Fe4BAs2 in I4/mcm, compare: mixture; PBEsol; PBEsol equilibrium volume: 11.06 Å3/atom; energy of formation ΔEf (GGA-PBEsol): -0.220 eV/atom; largest atomic magnetic moment calculated with the PBEsol functional: 1.10 Bohr magnetons
Al2BeSiO6 in Pna21, compare: mixture; PBEsol; PBEsol equilibrium volume: 8.13 Å3/atom; energy of formation ΔEf (GGA-PBEsol): -2.952 eV/atom
Ta20N19 in R-3m, compare: mixture; PBEsol; PBEsol equilibrium volume: 10.82 Å3/atom; energy of formation ΔEf (GGA-PBEsol): -1.293 eV/atom
BiAl2Pd2Ir in P4/nmm, compare: mixture; PBEsol; PBEsol equilibrium volume: 16.89 Å3/atom; energy of formation ΔEf (GGA-PBEsol): -0.699 eV/atom
chalcopyrite InAuTe2, compare: mixture; PBEsol; PBEsol equilibrium volume: 32.62 Å3/atom; energy of formation ΔEf (GGA-PBEsol): -0.170 eV/atom
Zr2O3 in P-4m2, compare: mixture; PBEsol; PBEsol equilibrium volume: 11.05 Å3/atom; energy of formation ΔEf (GGA-PBEsol): -3.233 eV/atom
Y3Si2 in R-3, compare: mixture; PBEsol; PBEsol equilibrium volume: 23.63 Å3/atom; energy of formation ΔEf (GGA-PBEsol): -0.736 eV/atom
shandite-type Pb2Pd3S2, compare: structure; PBEsol; PBEsol equilibrium volume: 20.12 Å3/atom; energy of formation ΔEf (GGA-PBEsol): -0.442 eV/atom
IrBaSi3 in I4mm, compare: mixture; PBEsol; PBEsol equilibrium volume: 18.89 Å3/atom; energy of formation ΔEf (GGA-PBEsol): -0.616 eV/atom
PtTe in P63/mmc, compare: structure; PBEsol; PBEsol equilibrium volume: 21.40 Å3/atom; energy of formation ΔEf (GGA-PBEsol): -0.207 eV/atom; vs experiment: volume = 19.93 Å³/atom (diffraction)
Ta3Ti5N8 in Im-3m, compare: mixture; PBEsol; PBEsol equilibrium volume: 9.77 Å3/atom; energy of formation ΔEf (GGA-PBEsol): -1.626 eV/atom
Sc9Bi5O5 in P4/n, compare: mixture; PBEsol; PBEsol equilibrium volume: 19.12 Å3/atom; energy of formation ΔEf (GGA-PBEsol): -2.002 eV/atom
Ni8Fe7Ge8 in F-43m, compare: mixture; PBEsol; PBEsol equilibrium volume: 14.13 Å3/atom; energy of formation ΔEf (GGA-PBEsol): -0.013 eV/atom; largest atomic magnetic moment calculated with the PBEsol functional: 2.80 Bohr magnetons
Zr21Si6C6N22 in P-3m1, compare: mixture; PBEsol; PBEsol equilibrium volume: 11.48 Å3/atom; energy of formation ΔEf (GGA-PBEsol): -1.537 eV/atom